Simulation summary

Calculations on LaNiBi (P63/mmc) with DFT-LDA yield a calculated energy band gap of 0.00 eV.
With r2SCAN meta-GGA, we obtain for Sc4P2SbAsO16 (Immm) (ε_[010] = +1.2%, uniaxial) a largest Sb–ligand distance in the first coordination shell of 2.049 Å and an average transverse strain of -0.091 %.
Calculations on eta-Sn4Au (Ccce) (ε_[100] = +3.6%, uniaxial) with SevenNet-l3i5 (machine-learned potential) yield a total energy per atom referenced to zero strain of 2.271 meV atom⁻¹ and a longitudinal stress in uniaxial tension (+) or compression (−) of 0.775 GPa.
With DFT (PBEsol), we obtain for D0c AlPt3 a near-Fermi-level density of states (DOS, window half-width ≈ 0.4 eV) of 0.514 states/eV per atom.
Calculations on Cu2STe (I-42d) with HSE06 hybrid DFT yield a cell volume per atom of 21.0 Å³ per atom.
With WC, we obtain for IrV5Si2 (P-4m2) a near-Fermi-level density of states (DOS, window half-width ≈ 0.2 eV) of 0.670 states/eV per atom.
Calculations on hexagonal diamond silicon (P63/mmc) with AM05 yield a calculated energy band gap of 0.34 eV. When Si (P63/mmc) is measured, the band gap is 1.2 eV (4-layer polytype, optical transmission).
Calculations on Mo4MgCa3O16 (C2) ([001]–[010] shear strain: +3%) with PET-MAD-S 1.6 (machine-learned potential) yield a total energy per atom referenced to zero strain of -0.945 meV atom⁻¹ and a shear stress of -0.429 GPa.
Calculations on Ni3CoSiGe (P3m1) (at 3 GPa) with WC yield a near-Fermi-level density of states (DOS, window half-width ≈ 0.2 eV) of 0.567 states/eV per atom.
With TM, we obtain for sodium bismuth sulfide (NaBiS2) (R3m) a cell volume per atom of 23.8 Å³ per atom.
Calculations on Ni2IrPdGe2 (P-6m2) with r2SCAN meta-GGA yield a calculated energy band gap of 0.00 eV.
Calculations on In3Sc4N7 (I4/mmm) (at 6 GPa) with mBEEF yield a harmonic average of the effective mass of holes over crystal directions of 0.496 m₀ and a median energy of optical excitations of 5.723 eV.
With HSE06 hybrid DFT, we obtain for SnNbS2Se2 (P-3m1) (remark: doubtful: it includes the strain energy of another functional's geometry) a formation energy per atom of -0.64 eV/atom.
With HSE06 hybrid DFT, we obtain for Al5PSb4 (R3m) (+0.5% biaxial strain in the (0001) plane) a cell length a of 4.285 Å, a unit-cell parameter c of 52.19 Å, a density ρ of 3.918 g/cm3, a mean nearest-neighbour (NN) spacing of 2.581 Å, a shortest center-to-vertex distance in the Al coordination polyhedron of 2.375 Å and a largest Al–ligand distance in the first coordination shell of 2.666 Å.
Calculations on SiSSe (Ima2) with optB88-vdW yield a harmonic average of the effective mass of holes over crystal directions of 1.579 m₀.
With DD-r²SCANH, we obtain for C18H10Cl2O2S2 (P-1) (at 4.5 GPa) a calculated energy band gap of 2.41 eV. Experiment gives C18H10Cl2O2S2 (P-1) at ambient pressure an optical gap of 2.08 eV (295 K, optical spectroscopy).
With SevenNet-l3i5 (machine-learned potential), we obtain for NaBe4Sb3 (R-3m) a formation energy per atom of 0.10 eV/atom.
With DFT (PBEsol), we obtain for WNbGe2Si2 (C2/m) ((001)-plane biaxial strain: +1.6%) a calculated energy band gap of 0.00 eV.
Calculations on VTaGe (Imma) (ε_[100] = -1.6%, uniaxial) with HSE06 hybrid DFT yield a near-Fermi-level density of states (DOS, window half-width ≈ 0.2 eV) of 0.402 states/eV per atom, a total energy per atom referenced to zero strain of 3.869 meV atom⁻¹ and a longitudinal stress in uniaxial tension (+) or compression (−) of -5.053 GPa.
Calculations on Ni2ZnLu2 (Immm) (ε_[100] = -1.5%, uniaxial) with HSE06 hybrid DFT yield a calculated energy band gap of 0.00 eV.
Calculations on Ni3VSi2 (P-6m2) with TM yield a near-Fermi-level density of states (DOS, window half-width ≈ 0.2 eV) of 0.743 states/eV per atom.
Calculations on Co3MoSi5 (P3m1) with mBEEF yield a formation energy per atom of -0.33 eV/atom.
With HSE06+D3, we obtain for nitronium nitrate (nitrogen pentoxide) (at 0.5 GPa) a calculated energy band gap of 3.00 eV.
Calculations on orthorhombic tridymite (silica) (C2221) ((010)-plane biaxial strain: +1.6%) with DFT (PBEsol) yield a total energy per atom referenced to zero strain of 0.610 meV atom⁻¹ and an average in-plane normal stress (+ tensile, − compressive) of 0.478 GPa.